r²SCAN gives Cu4Au3Al (P4/mmm) a density of 12.79 g/cm³, an energy above competing phases of 26 meV/atom, a cohesive energy of 3.81 eV/atom and a states at Fermi level of 0.29 per eV per atom.
LDA gives Pd4AuBi (C2/m) a net moment of 0.00 μB/atom.
phonons at Γ and the response to a field (r²SCAN) predicts that monoclinic Cu2SiS3 (Cc) has a static permittivity, as AMSET was given it of 9.7 and a polar phonon's effective energy of 48 meV.
HSE06 predicts that Ti(CO3)2 (P21/c) has a calculated least direct gap of 3.59 eV.
r²SCAN gives LaRuSbO6 (P312) (bands: r2scan) a width W of the frontier d bands of 1.04 eV, a strongest hopping in the frontier d bands of 0.113 eV and a spread of the frontier d orbitals' levels of 0.10 eV.
GGA-PBEsol gives Ca3Rh2Bi3 (Cmcm) a net moment of 0.00 μB/atom.
Boltzmann equation in r²SCAN+rVV10 gives Hg4CdSe5 (I-4m2) a mean width of the phonons, as a share of their frequency, at 300 K by the Boltzmann equation in r2SCAN of 15.49 %.
HSE06 gives Ag2HgSiSe2S2 (C2) a calculated least direct gap of 1.37 eV, a density of 5.72 g/cm³ and an energy above competing phases of 37 meV/atom.
r²SCAN gives Pd5Se2 (C2/c) a volume of 16.4 Å³/atom.
the Boltzmann equation for a metal (on r²SCAN's electron-phonon coupling, with PBEsol's spin-orbit correction) gives Sc5Si2Bi2 (Cmce) a mean free path of electrons at 300 K in r2SCAN, with any correction for spin-orbit coupling of 4.9 nm, a phonon-limited resistivity at 300 K of 83.02 μΩ cm, a resistivity at 300 K of a square wire 8 nm wide in r2SCAN, with any correction for spin-orbit coupling of 82.1 μΩ cm, a Drude lifetime of the electrons at 300 K in r2SCAN, with any correction for spin-orbit coupling of 20.7 fs, a ratio of the highest to the lowest resistivity by direction in r2SCAN, with any correction for spin-orbit coupling of 4.76 and a phonon-limited resistivity at 300 K along the best direction in r2SCAN, with any correction for spin-orbit coupling of 57.99 μΩ cm.
r²SCAN+rVV10 predicts that TlSeS (C2) has a density of 6.51 g/cm³ and a cohesive energy of 2.92 eV/atom.
r²SCAN+rVV10 predicts that the (11-3) surface of SrBiO3 (P21/c) has a surface energy of 0.88 J/m2.
r²SCAN+rVV10 with independent particles and HSE06's gap, where absorption reaches 1 per μm predicts that Cs2LiNbS4 (Fddd) has a photon energy at which absorption reaches 1 per μm of 3.59 eV.
HSE06 predicts that alpha-Mg3Bi2 (P-3m1) has a bulk modulus in HSE06 of 41 GPa, a shear modulus in HSE06 of 15 GPa and a Young's modulus in HSE06 of 40 GPa. As measured, Mg3Bi2 (P-3m1) has a bulk modulus of 38.4 GPa (resonant ultrasound spectroscopy), a shear modulus of 13.4 GPa (resonant ultrasound spectroscopy) and a Young's modulus of 36 GPa (by resonant ultrasound spectroscopy).
r²SCAN predicts that BaMg2UN4 (Fmm2) has a density of 6.50 g/cm³, an energy above competing phases of 279 meV/atom and a cohesive energy of 4.72 eV/atom.
r²SCAN predicts that MgZnSnO4(1 1 0) surface (Imma) (remark: may be polar) has a surface energy of 1.80 J/m2.
r²SCAN predicts that CsAgO (I4/mmm) has an electronic permittivity of 3.67, a lowest optical vibration at Γ of 35 cm⁻¹ and a highest vibration at Γ, with the longitudinal shift of 535 cm⁻¹.
r²SCAN+U predicts that SrZnV(PO4)2 (P-1) has a density of 4.16 g/cm³ and an energy above competing phases of 26 meV/atom.
Boltzmann equation in r²SCAN gives Mg5CdO6 (C2/m) a ratio of the lattice thermal conductivity in r2SCAN at 300 K in the best direction to that in the worst of 1.23, a lattice thermal conductivity in r2SCAN at 300 K in the worst direction of 8.16 W/(m K), a mean width of the phonons, as a share of their frequency, in r2SCAN at 300 K of 1.6 % and a mean lattice thermal conductivity at 300 K by the Boltzmann equation in r2SCAN of 9.15 W/(m K).
r²SCAN predicts that Zr4InN (P2/m) has an energy of formation of -0.80 eV/atom.
Boltzmann equation in r²SCAN predicts that defect chalcopyrite ZnAl2Se4 has a share of the lattice thermal conductivity that is tunnelling between modes at 300 K by the Boltzmann equation in r2SCAN of 1.00 %, a ratio of the best direction's lattice thermal conductivity to the worst's at 300 K by the Boltzmann equation in r2SCAN of 1.22, a lattice thermal conductivity in its worst direction at 300 K by the Boltzmann equation in r2SCAN of 8.73 W/(m K), a mean width of the phonons, as a share of their frequency, at 300 K by the Boltzmann equation in r2SCAN of 0.70 %, a mean lattice thermal conductivity at 300 K by the Boltzmann equation in r2SCAN of 9.38 W/(m K) and a mean lattice thermal conductivity in r2SCAN at 300 K in grains of 20 nm of 2.09 W/(m K).
derived from AMSET without the carriers' screening of phonons (r²SCAN's bands fitted to HSE06's, with spin-orbit coupling), and from the phonons' Boltzmann equation (r²SCAN+rVV10) gives BaAg2SnS4 (I222) a peak figure of merit with electrons at 900 K for the lattice scaled from 300 K of 0.63.
GGA-PBEsol predicts that Li2SrAg2(1 0 2) surface (P4/mmm) has a work function of 2.96 eV.
r²SCAN+U predicts that ZnGa2O4 (Imma) has a lattice thermal conductivity along a at 300 K by the Boltzmann equation in r2SCAN+U of 20.24 W/(m K), a lattice thermal conductivity along b at 300 K by the Boltzmann equation in r2SCAN+U of 20.34 W/(m K), a lattice thermal conductivity along c at 300 K by the Boltzmann equation in r2SCAN+U of 18.84 W/(m K), a lattice thermal conductivity in its best direction at 300 K by the Boltzmann equation in r2SCAN+U of 20.34 W/(m K), a free path beyond which half of the heat is carried at 300 K by the Boltzmann equation in r2SCAN+U of 185.3 nm and a mean lattice thermal conductivity with one isotope of each element at 300 K by the Boltzmann equation in r2SCAN+U of 20.15 W/(m K). When ZnGa2O4 (Fd-3m) is measured, the thermal conductivity is 22.1 W/(m K) (single crystal, 295 K, laser flash diffusivity). When ZnGa2O4 (spinel, Fd-3m) is measured, the thermal conductivity is 22.1 W/(m K) (single crystal, 298 K).
r²SCAN+U predicts that Ga2V3O8 (C2/c) has a density of 4.98 g/cm³ and an energy above competing phases of 27 meV/atom.
r²SCAN gives the (110) surface of PtO (P42/mmc) a surface energy of 1.39 J/m2.
r²SCAN gives KV2I6 (P-31m) an energy of formation of -0.97 eV/atom.
r²SCAN gives the (211) surface of Zr4Zn2O (Fd-3m) a surface energy of 1.85 J/m2.
r²SCAN gives Y3IrO6 (R-3) a volume of 13.5 Å³/atom.
r²SCAN gives Ra3Ir2O9 (R-3c) (remark: without scattering by spins) a lattice thermal conductivity along a at 300 K by the Boltzmann equation in r2SCAN of 1.82 W/(m K), a lattice thermal conductivity along b at 300 K by the Boltzmann equation in r2SCAN of 1.82 W/(m K), a lattice thermal conductivity along c at 300 K by the Boltzmann equation in r2SCAN of 1.48 W/(m K), a mean lattice thermal conductivity with one isotope of each element at 300 K by the Boltzmann equation in r2SCAN of 1.72 W/(m K) and a lattice thermal conductivity in its best direction at 300 K by the Boltzmann equation in r2SCAN of 1.82 W/(m K).
HSE06 gives SiSe (Pnma) a calculated least direct gap of 0.74 eV.
r²SCAN with independent particles and HSE06's gap gives AgNpSe2 (P21/c) a spread of the onset of absorption between polarisations of 0.20 eV, an electronic permittivity by independent particles of 8.72, a limiting solar efficiency of a film 30 nm thick of 9.3 % and an absorption coefficient at 589 nm of 7.68 per μm.